First-principles data

[r2SCAN+D3(BJ)] pyrophyllite dehydroxylate (Al2Si4O11), uniaxially strained by -0.75% along [010]: energy relative to the unstrained cell = 0.366 meV/atom, uniaxial stress, positive in tension = -1.222 GPa
[r2SCANh+SOC] monoclinic CaSe3 in Pc, fixed BaSe3 cell (remark: doubtful: it relaxed to a cell whose proportions differ from the given one's by over 8%): calculated smallest direct gap = 1.594 eV
[rev-vdW-DF2] hexagonal SnRh3 in P6_3/mmc: density of states within about 0.2 eV of the Fermi level = 0.823 states/eV per atom
[HSE06] Na2NbO3F in I4mm: calculated smallest direct gap = 4.117 eV
[optB86b-vdW] tetragonal GaZn2SrSi in I4mm (remark: doubtful: it includes the strain energy of another functional's geometry): formation energy = -0.4 eV per atom
[PET-OMAD-S (machine-learned potential)] hexagonal AgAu in P-6m2: volume = 17 Å³ per atom
[vdW-DF-cx] YAgTe2 in C2/m: formation energy = -0.9 eV per atom
[r2SCAN+D3(BJ)] orthorhombic cupric sulfide (CuS) in Pmmn (remark: without LO-TO splitting): highest zone-center phonon = 302 cm⁻¹; vs experiment: CuS (hexagonal covellite, P63/mmc): highest zone-centre phonon = 474.6 cm⁻¹ (powder, nanostructure, Raman spectroscopy)